First-principles data

Au<sub>2</sub>SnSb in P-6m2, No. 187; r2SCAN meta-GGA; formation energy: -0.07 eV/atom
Ir<sub>2</sub>Be<sub>3</sub>(001) surface in I4/mmm, No. 139; DFT (PBEsol); work function: 4.00 eV
LaGaSb<sub>2</sub> in C222<sub>1</sub>, No. 20; HSE06+D3; calculated band gap: 0.00 eV
Zr<sub>3</sub>Al<sub>3</sub>N in Fd-3m, No. 227; r2SCAN meta-GGA; resistivity at 300 K of a square wire 8 nm wide in r2SCAN, with any correction for spin-orbit coupling: 102.5 μΩ cm; Drude lifetime of the electrons at 300 K: 11.1 fs; phonon-limited resistivity at 77 K by Ziman's formula in r2SCAN, with any correction for spin-orbit coupling: 7.73 μΩ cm; plasma energy in r2SCAN: 2.44 eV; rise of the phonon-limited resistivity with temperature at 300 K in r2SCAN, with any correction for spin-orbit coupling: 0.402 % per K; ratio of the highest to the lowest resistivity by direction in r2SCAN, with any correction for spin-orbit coupling: 1.00
ordered BaHf<sub>0.125</sub>Ti<sub>0.875</sub>O<sub>3</sub> in I4mm, No. 107; HSE06 hybrid DFT; calculated band gap: 3.39 eV
HgGa<sub>2</sub>S<sub>2</sub> in R-3m, No. 166, temperature: 300; Boltzmann equation in r2SCAN+rVV10; mean width of the phonons, as a share of their frequency, in r2SCAN with dispersion forces at 300 K: 16.7 %
TiAl<sub>7</sub> in P4/mmm, No. 123; r2SCAN meta-GGA; bulk modulus: 103 GPa
MgAl2S4 in Fd-3m, temperature: 300; r2SCAN+rVV10; lattice thermal conductivity along c at 300 K by the Boltzmann equation in r2SCAN: 11.14 W/(m K)
Li<sub>4</sub>Nd<sub>3</sub>Ge<sub>4</sub>(121) surface in Immm, No. 71; r2SCAN meta-GGA; work function: 3.61 eV
Na<sub>2</sub>Mg<sub>2</sub>N in R-3m, No. 166, spin-orbit: if heavy; r2SCAN meta-GGA; phonon-limited resistivity at 300 K along the best direction: 5.98 μΩ cm; ratio of the highest to the lowest resistivity by direction: 3.96; phonon-limited resistivity at 77 K by Ziman's formula in r2SCAN, with any correction for spin-orbit coupling: 1.06 μΩ cm; rise of the phonon-limited resistivity with temperature at 300 K in r2SCAN, with any correction for spin-orbit coupling: 0.390 % per K; Drude lifetime of the electrons at 300 K in r2SCAN, with any correction for spin-orbit coupling: 23.7 fs; plasma energy in r2SCAN, with any correction for spin-orbit coupling: 5.09 eV
ZnIn5N6 in P31m; r2SCAN+rVV10; net magnetic moment: 0.00 μB/atom
Mn2FeSi6 in P4/mmm; r2SCAN meta-GGA; net magnetic moment: 0.00 μB/atom
Nb<sub>3</sub>P in I-4, No. 82; r2SCAN meta-GGA; shear modulus: 78 GPa; Young's modulus: 207 GPa
NdNiGe<sub>2</sub> in Cmcm, No. 63; r2SCAN meta-GGA (remark: 4f moments left out); net magnetic moment: 0.00 μB/atom
Be2GeO4 in I-42d, (110) surface; r2SCAN meta-GGA; ionization energy: 8.84 eV
ScSb in F-43m; HSE06 with spin-orbit coupling; calculated band gap: 1.96 eV
LiFeInWO<sub>6</sub> in P1, No. 1; r2SCAN+U; volume: 11.1 Å³/atom
CaAl<sub>2</sub>Se<sub>4</sub> in Cccm, No. 66; HSE06 hybrid DFT; calculated band gap: 3.89 eV
Na3NdCl6 in R3; r2SCAN+rVV10 (remark: 4f moments left out); net magnetic moment: 0.00 μB/atom
ordered LuI<sub>0.5</sub>Br<sub>2.5</sub> in P4<sub>3</sub>22, No. 95; HSE06 hybrid DFT; calculated least direct gap: 4.41 eV
ZrCuSiAs-type LaZnAsO in P4/nmm; HSE06 hybrid DFT; calculated least direct gap: 1.31 eV; vs experiment: band gap 1.5 eV (tetragonal ZrCuSiAs-type, quoted from earlier work)
Ta<sub>2</sub>V<sub>4</sub>O<sub>9</sub> in P-3c1, No. 165; r2SCAN meta-GGA; density: 7.16 g/cm³; energy above competing phases: 7 meV/atom; cohesive energy: 6.69 eV/atom
MgAu<sub>2</sub>Ga in P6<sub>3</sub>/mmc, No. 194; r2SCAN meta-GGA; density: 11.20 g/cm³; energy above competing phases: -21 meV/atom; cohesive energy: 3.29 eV/atom; states at Fermi level: 0.21 per eV per atom
PdPt<sub>4</sub>Ga<sub>12</sub> in P-3m1, No. 164; r2SCAN meta-GGA; volume: 17.7 Å³/atom
VCoSi in Pnma, No. 62; r2SCAN meta-GGA; bulk modulus: 194 GPa
Ag2RhIrS4 in P-3m1, (10-10) surface; r2SCAN meta-GGA; ionization energy: 5.36 eV
HfTiTa<sub>2</sub>Al<sub>3</sub> in P-6m2, No. 187; r2SCAN meta-GGA; bulk modulus: 150 GPa
Y<sub>3</sub>C<sub>2</sub>Cl(0001) surface in P-3m1, No. 164; r2SCAN meta-GGA; surface energy: 0.57 J/m2
Zr6TaSbO17 in Ima2; r2SCAN meta-GGA; net magnetic moment: 0.00 μB/atom
Rb<sub>2</sub>CuVO<sub>4</sub>(110) surface in Pmn2<sub>1</sub>, No. 31; r2SCAN meta-GGA; ionization energy: 3.91 eV
NaGa<sub>2</sub>SnP<sub>3</sub> in P6<sub>3</sub>mc, No. 186, temperature: 300; Boltzmann equation in PET-MAD, on a structure that the potential relaxed and DFT didn't; share of the lattice thermal conductivity that is tunnelling between modes at 300 K by the Boltzmann equation in a learned potential: 1.03 %; share of the heat-carrying phonons' scattering that is by four-phonon collisions at 300 K by the Boltzmann equation in a learned potential: 13.1 %; free path beyond which half of the heat is carried at 300 K by the Boltzmann equation in a learned potential: 34.4 nm; lattice thermal conductivity along a at 300 K by the Boltzmann equation in a learned potential: 10.07 W/(m K); lattice thermal conductivity along b at 300 K by the Boltzmann equation in a learned potential: 10.07 W/(m K); lattice thermal conductivity along c at 300 K by the Boltzmann equation in a learned potential: 1.49 W/(m K)
Ba<sub>6</sub>Gd<sub>2</sub>Te<sub>3</sub>O<sub>18</sub> in Immm, No. 71; r2SCAN meta-GGA; volume: 15.6 Å³/atom